First-principles data

| crystal | symmetry | case | functional | remark | result | experiment |
|---|---|---|---|---|---|---|
| CH3O adsorbed on the Mo(110) surface precovered with 5.3 × 10^14 Br atoms/cm² | - | 1.12 nm² cell | optB88-vdW//rev-vdW-DF2 | the same calculation in rev-vdW-DF2 missed its lab check on clean surfaces; the layer rearranges into a higher form than its reference, and a lower one may exist | formation energy w.r.t. CH4(g) + H2O(g) + H2(g) -0.30 eV; adsorption energy relative to that on the clean surface (positive = destabilized) 0.33 eV | - |
| Hf0.5Zr0.5O2 in the monoclinic P21/c structure, Ca content 3.12% of cation sites, oxygen-vacancy content 1.56% compensating and 3.12% uncompensated, per oxygen site | - | stress-free, one quasi-random Zr16Hf15CaO61 cell | r2SCAN+rVV10 | - | average AIM (Bader) charge of Ca 1.57 e; average AIM (Bader) charge of Hf 2.68 e; average AIM (Bader) charge of Zr 2.56 e; average AIM (Bader) charge of O -1.36 e | - |
| H-terminated Si(111) (one H per surface Si atom) | - | band of the N-C stretch of CH3 bonded to N (mixed with the C-C stretch of CH3 bonded to C; 3 modes per cell) at the reacting site after the step Si-H* + Hf(NEtMe)4 → Si-Hf(NEtMe)3* + HNEtMe, 1.2 nm² cell | PBEsol | the product may have lower forms | intensity-weighted centroid of the harmonic frequencies 977 cm^-1 | - |
| initially bare amorphous HfO2, after replacing 5.0 O per nm² by 2 F each | - | 1.20 nm² cell | r2SCAN+rVV10 | a rebuilt layer, which a real surface needn't reach; one patch of a glass that a learned potential made | Q_Bader (mean) of added F bound to 2 Hf -0.76 e; average F–Hf distance for added F with 2 bonded Hf neighbours 2.119 Å | - |
| Mo(C6H6)2(a) → Mo(C6H6)(a) + C6H6(a) at the Si-terminated MoSi2(112) surface, tetragonal polymorph | - | - | r2SCAN+rVV10//rev-vdW-DF2 | this method puts whole depositions too far uphill | reaction energy E_rxn, non-interacting separate adsorbates -3.44 eV | - |
| OH-terminated amorphous SiO2 (4.1 OH nm⁻²) | - | reaction O-[C5H15N2Si]* + Hf(NMe2)4 → O-Hf(NMe2)3* + [C5H15N2Si]NMe2 (Hf(NMe2)4 = tetrakis(dimethylamido)hafnium) at a full inhibitor layer of tris(dimethylamino)(methyl)silane (bound by SiMe(NMe2)3 + H* → SiC5H15N2* + C2H7N; 1.4 per nm²), 1.45 nm² cell | r2SCAN+rVV10 | not checked against measurements; from a constrained structure, not a true saddle; one patch of a glass that a learned potential made; the slab has a lower form; the true top may be higher | apparent activation energy relative to the separated reactants 0.48 eV; barrier height measured from the adsorbed state 1.43 eV | - |
| CH3NH* dissociation into CH3* and NH* on Cu(111) | - | - | r2SCAN+rVV10//rev-vdW-DF2 | the same calculation in rev-vdW-DF2 missed its lab check | Ea from the adsorbed reactant 1.65 eV | - |
| a-InGaZnO4 (cooling rate 270 K/ps) | - | In atom (bonded to 6 O at 2.07 to 2.45 Å), defect-free, quenched sample 1 | HSE06 on r2SCAN geometries | such values missed their lab check, which had only other elements; a learned potential made the glass; the sign means little, as η is near 1 | nuclear quadrupole interaction constant C_Q(¹¹⁵In) -200 MHz | - |
| NH2/NH-terminated amorphous Si3N4 (4.3 NH2/nm², 4.3 NH/nm²) | - | MoO2Cl2 adsorbed on a full inhibitor layer of hexafluoroacetylacetone (enol) (bound by Hhfac + NH2* → C5HO2F6* + NH3; 1.7 per nm²), 1.16 nm² cell | transition-state theory on optB88-vdW//r2SCAN+rVV10 | not checked against measurements; one patch of a glass that a learned potential made; the slab has a lower form; with estimated vibrations | log10(k_des/s⁻¹) for molecular desorption at 250 °C 12.7 | - |
| CH3CH(CH3)CH3 adsorbed on Ru(10-15) | - | - | optB88-vdW//rev-vdW-DF2 | the same calculation in rev-vdW-DF2 missed its lab check | adsorption energy E_ads (negative = bound) -0.76 eV; E_f (vs. CH4(g), H2(g)) 1.14 eV | - |
| reaction RhO(MeCp)* → Rh(MeCp)* + O* on Rh(211) | - | - | r2SCAN+rVV10//rev-vdW-DF2 | the same calculation in rev-vdW-DF2 missed its lab check; the slab's lower magnetic state isn't used | Ea from the adsorbed reactant 0.10 eV | - |
| dangling bond on an As atom bonded to one Al, one Ga and one In, near the interface of Al2O3 with As-terminated In0.5Ga0.5As(001) | - | 1.0 Å into the In0.5Ga0.5As from interface 2, the lower As-terminated (001) face of In0.5Ga0.5As against Al2O3, total charge 0, reaction: As-H + H2O → As-OH + H2 | HISS | one path at one site in one model; an end point may not be fully relaxed; the path dips below its start; not checked against measurements | initial-state energy EIS referenced to the isolated neutral passivated dangling bond and H2O(g) -0.06 eV | - |
| boron-doped wurtzite AlN (4.17% of cation sites) | - | (0001) film at +1% biaxial strain, one quasi-random Al46B2N48 cell | LDA | not checked against measurements | open-circuit longitudinal sound velocity along the c axis 10.83 km s⁻¹ | - |
| Me-amd adsorbed on Al/Ni-terminated NiAl(110) | - | Me-amd: N,N'-dimethylacetamidinate | optB88-vdW//rev-vdW-DF2 | the same calculation in rev-vdW-DF2 missed its lab check | formation energy w.r.t. CH4(g) + NH3(g) + H2(g) 2.98 eV | - |
| cubic diamond (carbon) | - | substitutional S impurity (SC), charge +1, 1 unpaired electron | PBEsol | from a small supercell, whose images affect the defect strongly; the force constants are rough | S–C stretching force constant for the 3 nearest C neighbors 18.3 eV/Å²; spring constant along the line from sulfur to the 4th closest carbon atom 10.6 eV/Å² | - |
| Al-terminated L12 Al3Li(100) with a flat, clean surface | - | primitive surface cell | r2SCAN | - | relative change of the spacing between the first and second atomic layers on relaxation 0.3 % | - |
| dissociation of adsorbed CH3NC(CH3)NCH into adsorbed CH3NC(CH3)N and CH on the Al-terminated RuAl(100) surface | - | - | RPBE//rev-vdW-DF2 | - | Ea from the adsorbed reactant 0.91 eV | - |
| amorphous indium gallium zinc oxide with an atomic ratio of In:Ga:Zn = 3:2:1 | - | In atom (neighbours O at 2.14, 2.14, 2.19, 2.20 and 2.31 Å; H at 1.86 Å; nearest metal Ga at 3.01 Å; 1.86 Å from the defect) at an O vacancy holding one H (charge +1; as H on metal; the missing O was bonded to 3 In and 1 Ga; nearest metals Ga at 2.1 Å, In at 2.2 Å, In at 2.3 Å, In at 2.6 Å and Zn at 3.6 Å) | r2SCAN | not checked against measurements; a learned potential made the glass; without the cell's charged background, about 0.2 eV higher per unit of positive charge; with the core hole its sign may differ | initial-state In 1s core-level binding energy shift relative to the In average in the defect-free film 0.05 eV; initial-state chemical shift of the In 1s XPS binding energy from the same atom's defect-free value 0.14 eV | - |
| iridium (Ir) | Fm-3m | free-standing 1.16 nm thick (100) film, 6 atomic layers, with 6.7 N atoms/nm² adsorbed in an ordered layer on the top face, 300 K, current along [011] | RPBE on rescaled r2SCAN geometries | not checked against measurements | ballistic-limit G/W (chemical potential shift Δμ = -0.2 eV) 19.2 G₀/nm; ballistic-limit G/W (chemical potential shift Δμ = -0.1 eV) 17.4 G₀/nm; ballistic-limit G/W (chemical potential shift Δμ = +0.1 eV) 18.7 G₀/nm; ballistic-limit G/W (chemical potential shift Δμ = +0.2 eV) 19.1 G₀/nm | - |
| 4H-carborundum | - | Y incorporated on the Si sublattice (YSi), on the 2a site with 4 C neighbours at a mean 1.88 Å | HSE06 | the host's gap may be too narrow; not checked against measurements | (+/0) level relative to the valence band maximum 0.17 eV; (+/0) level's depth below the conduction band minimum 2.96 eV; (0/−) level relative to the valence band maximum 0.79 eV; (0/−) level's depth below the conduction band minimum 2.34 eV | - |
| H_i defect in amorphous In-Ga-Zn oxide, cation ratio In:Ga:Zn = 2:1:3 | - | - | r2SCAN | a learned potential made the glass; not checked against measurements; the RPA puts such levels lower in energy; some of its traps are shallow in r2SCAN, and may ionise in a larger cell | SD over samples of the (+1/-1) charge-transition level between the most stable sites of each charge 0.27 eV | - |
| clean α-Al2O3(0001) surface | - | N atom (bonded to 2 H and C, and to Al of the surface) of intact adsorbed aniline, coverage 0.73 per nm² | HSE06 ΔSCF on r2SCAN+rVV10 geometries | - | N 1s core ionization energy (relative to the vacuum level of the surface with no adsorbate, calibrated using one experimental peak) 407.03 eV | - |
| reaction Co(CH3NC(CH3)NCH2)* → Co* + CH3NC(CH3)NCH2* on Co/Si-terminated CoSi(100) precovered with 6.8 SiCl per nm² | - | 1.17 nm² cell | RPBE//rev-vdW-DF2 | the layer has a lower arrangement that the search missed; the saddle has no imaginary mode on a rigid slab; the layer rearranges into a lower form than its reference | Ea from the adsorbed reactant 0.69 eV | - |
| interstitial H near the interface of amorphous Al2O3 on amorphous InGaZn4O7 | - | 4.4 Å into the amorphous InGaZn4O7 from interface 2, bonded to 1 O at charge +1, bonded to 1 In + 1 Zn at charge -1 | HSE06 | one site in one model; one charge is only metastable; the glass itself may hold the carrier; its depth differs with its charge; this method missed its lab check; includes rebonding | configuration-coordinate difference ΔQ between the +1 and -1 charge states 8.7 amu^½ Å | - |
| rock-salt zirconium(IV) carbide | Fm-3m | - | rev-vdW-DF2 | - | average volume per atom 13 Å³/atom | volume 12.98 Å³/atom (298 K, diffraction) |
| the gas-phase dissociative ionization e⁻ + CuCl(PH3) → CuCl + PH3⁺ + 2 e⁻ | - | - | B2GP-PLYP-D3(BJ)//ωB97X-D3(BJ) | not checked against measurements | thermodynamic threshold (T = 0 K) 11.56 eV | - |
| gadolinium-doped ZrO2 in the polar Pca2_1 phase, Gd on 6.25% of cation sites with compensating V_O on 1.56% of O sites | - | (001) film at +3% biaxial strain, one quasi-random Zr30Gd2O63 cell, lowest unconstrained path found for polarization reversal in 32 formula units | HSE06 on r2SCAN+rVV10 geometries | 4f levels left out | calculated energy band gap (at the transition state) 5.2 eV | - |
| gaseous GeMe2 | - | name: dimethylgermanium | binary-encounter-Bethe (BEB) theory on Hartree-Fock orbitals with an ωB97M-V threshold | not checked against measurements; a structure keeps a stray imaginary mode | electron-impact ionization rate constant (Maxwellian EEDF, Te = 2 eV) 6.1e-16 m³/s; electron-impact ionization rate constant (Maxwellian EEDF, Te = 3 eV) 3.6e-15 m³/s; electron-impact ionization rate constant (Maxwellian EEDF, Te = 5 eV) 1.9e-14 m³/s; electron-impact ionization rate constant (Maxwellian EEDF, Te = 10 eV) 8.2e-14 m³/s | - |
| an intermediate of the gas-phase ligand exchange Ni(CH2CHCH2)Cp + Al(CH3)3 → Ni(CH3)Cp + Al(CH2CHCH2)(CH3)2 | - | singlet, with both the old and the new bonds | PBE0-D3(BJ)//ωB97X-D3(BJ) | not checked against measurements | relative enthalpy at 298 K (vs. separated reactants) -7.3 kJ/mol | - |
| isolated Pt atom on a suspended pristine InSe monolayer | - | - | RPBE on r2SCAN+rVV10 geometries | not checked against measurements; a trap on the path costs more to leave | cross-layer diffusion barrier starting at the landing site 0.77 eV | - |
| perovskite polymorph of BaTiO3 | - | (001) film at 0% biaxial strain, space group R3m | r2SCAN+rVV10 | not checked against measurements | average bond length dav of Ba 2.829 Å; shortest Ba–X bond (X = any bonded atom) 2.769 Å; ECN of Ba 11.9; maximum atomic displacement of Ba relative to its ideal position 0.10 Å; average bond length dav of Ti 1.952 Å; shortest Ti–X bond (X = any bonded atom) 1.878 Å | - |
| zinc-blende Si0.5Ge0.5 | - | Cu at an interstitial site (Cu_i), an ordered alloy, charge 0, spin 1/2, about Td symmetry | PBEsol on HSE06 geometries | probably depends on the cell's size | combined contribution of all copper atoms to the net spin magnetisation 0.11 electrons; combined contribution of all germanium atoms to the net spin magnetisation 0.32 electrons; combined contribution of all silicon atoms to the net spin magnetisation 0.57 electrons | - |